We ran DFT-LDA on TaVSi4 (C222) and found that its calculated density is 7.228 g/cm3, its mean nearest-neighbour (NN) spacing is 2.491 angstrom, its length of lattice vector a is 4.630 angstrom, its b-axis lattice constant is 8.010 angstrom and its c-axis lattice parameter is 12.79 angstrom. We ran HSE03 on lutetium scandate (Pnma) (fixed GdScO3 cell) and found that its theoretical electronic band gap is 5.85 eV. We ran WC on In3NPSb (P3m1) (remark: doubtful: it includes the strain energy of another functional's geometry) and found that its heat of formation is 0.15 eV/atom. We ran MACE-MPA-0 (machine-learned potential) on MoNaS3 (Pm-3m) and found that its lowest optical phonon frequency at Γ (imaginary shown as negative) is -165.1 cm⁻¹. When AlN (P-6m2) is calculated with DFT (PBEsol), the ΔE relative to the B1 phase is 664.3 meV per atom. When CuGaO6Si2 (C2/c) is calculated with MACE-MPA-0 (machine-learned potential), the compression modulus is 55 GPa. When ZrSi7C8 (P3m1) is calculated with DFT (PBE), the heat of formation is -0.17 eV/atom. We ran DFT (PBEsol) on α-titanium and found that its volume is 16.8 Å3/atom. Experimentally, it has a volume of 17.64 Å³/atom (diffraction). We ran DFT (PBE) on CoCu2Ni (P2/m) and found that its total magnetic moment per atom is 0.53 μ_B/atom. When CoNi (Imma) is calculated with DFT-LDA, the total magnetic moment per atom is 1.11 μ_B/atom. In the lab, Co0.5Ni0.5 (alloy, Fm-3m) shows a saturation moment per atom of 1.14 μB. When Al5Nb (R-3c) is calculated with PET-OMat-S (machine-learned potential), the compression modulus is 105 GPa. We ran DFT (PBEsol) on IrNi5Pt2Si8 (Pm) (+1.2% equibiaxial strain in (001)) and found that its electronic density of states near the Fermi level (within about 0.4 eV) is 0.269 states/eV per atom, its strain energy Es is 4.221 meV per atom and its average in-plane normal stress (+ tensile, − compressive) is 4.234 GPa.